compound, space group, case, method, remark, result, measured
orthorhombic Sr2ZrHfO6, "Pmm2, no. 25", -, WC, doubtful, orientationally averaged effective hole mass (harmonic average) 1.384 m₀, -
trigonal Ga3NP2, "P3m1, no. 156", -, DFT (r2SCAN), -, V/N 17.2 Å3/atom, -
trigonal Sn3S5Se, "P3m1, no. 156", uniaxial strain ε = +2% along [11-20], PBE+D3(BJ), -, "orientationally averaged effective hole mass (harmonic average) 0.558 m₀; strain energy 2.911 meV atom⁻¹; uniaxial stress (+ tensile, − compressive) 2.020 GPa", -
diaspore-type HGaO2, -, -, DFT-PBEsol, -, V/N 8.2 Å3/atom, "volume 8.21 Å³/atom (303 K, diffraction)"
tetragonal CaTl2Si2, "P4mm, no. 99", +1% equibiaxial strain in (110), DFT-PBE, doubtful, DOS near EF (about ±0.2 eV) 0.271 states/eV per atom, -
monoclinic OsCoSb4, "P2/m, no. 10", "+2% biaxial strain parallel to (001), zero out-of-plane strain", DFT (LDA), -, calculated band-gap energy 0.00 eV, -
Nd2O2Se, P-3m1, -2% biaxial strain in the (0001) plane, DFT-PBE, -, unit-cell edge length a 3.913 Å; unit-cell edge length c 7.131 Å; mass per unit volume 7.015 g/cm³; average nearest-neighbor distance 2.486 Å; d_min(O–first shell) 2.345 Å; distance from O to its farthest first-shell neighbor 2.398 Å, "unstrained Nd2O2Se (hexagonal La2O3 type, P-3m1): a = 3.975, c = 6.985 Å"
Pb3Si3N8, R3, -, PET-OMat-S (machine-learned potential), without LO-TO splitting, highest-frequency Γ mode without LO–TO splitting 902 1/cm, -
Sn3Si7, R3m, "-2.4% biaxial strain in the (0001) plane, other dimensions held", DFT (r2SCAN), without LO-TO splitting, highest-frequency Γ mode without LO–TO splitting 501 1/cm, -
Pb2TiSnO6, P4/mmm, -, DFT-PBE, doubtful, orientationally averaged effective hole mass (harmonic average) 1.449 m₀, -
monoclinic YInAlN3, "C2/m, no. 12", -, DFT-PBE, doubtful: it includes the strain energy of another functional's geometry, ΔHf -0.84 eV/atom, -
tetragonal BaSnZr2O6, "P4/mmm, no. 123", -, B3LYP, -, calculated minimum direct energy gap 4.672 eV, -
monoclinic CSi7, "Cm, no. 8", -, AM05, -, DOS near EF (about ±0.2 eV) 0.102 states/eV per atom, -
hexagonal BN, "P63/mmc, no. 194", -, DFT (LDA), -, G_VRH 100.6 GPa; polycrystalline Young's modulus (Hill) 248.2 GPa; ν_VRH 0.233, "Young's modulus 85.22 GPa (hexagonal, ceramic, 297 K, hot-pressed, 97% BN, parallel to molding pressure), Poisson's ratio 0.1 (hexagonal, ceramic, hot isostatically pressed, porosity up to 2%); BN (cubic, F-43m): shear modulus 409 GPa"
Al2PbGeI2, -, atomically thin sheet, DFT-PBEsol, doubtful, electron work function 4.06 eV, -
ReSTe, -, "atomically thin sheet, same cell size and shape as WSTe", DFT-PBEsol, -, DOS near EF (about ±0.2 eV) 0.997 states/eV per atom, -
hexagonal BaCl2, "P-62m, no. 189", uniaxial strain ε = -2% along [0001], DFT-PBE, -, "strain energy 1.595 meV atom⁻¹; uniaxial stress (+ tensile, − compressive) -0.731 GPa", -
brookite TiO2, -, +2.4% equibiaxial strain in (001), MACE-MPA-0 (machine-learned potential), -, strain energy 11.72 meV atom⁻¹; mean in-plane stress (negative in compression) 6.936 GPa, -
tetragonal Ba2ZrSnO6, "P4/mmm, no. 123", "P4/mmm-type order, 33% pairs of dissimilar atoms", BLYP, -, V/N 15.6 Å3/atom, -
Ba3ZrSn2O9, Cmmm, -, rigid-ion Morse (force field), -, lowest Γ-point phonon frequency excluding acoustic modes (imaginary reported as negative) 95.31 1/cm, -
LiFe2ZnAs2, P4mm, +2% uniaxial strain along [001], DFT-PBE, -, unit-cell edge length a 3.862 Å; unit-cell edge length c 5.833 Å; mass per unit volume 6.372 g/cm³; average nearest-neighbor distance 2.437 Å; d_min(Fe–first shell) 2.349 Å; distance from Fe to its farthest first-shell neighbor 2.731 Å, -
rutile-type TaO2, -, -, DFT (r2SCAN), -, DOS near EF (about ±0.2 eV) 0.371 states/eV per atom, -
monoclinic K2MnF5, "C2/m, no. 12", -, PBE+U, -, V/N 16.2 Å3/atom, -
rhombohedral Zr5CN4, "R-3m, no. 166", -, revPBE, -, DOS near EF (about ±0.2 eV) 0.337 states/eV per atom, -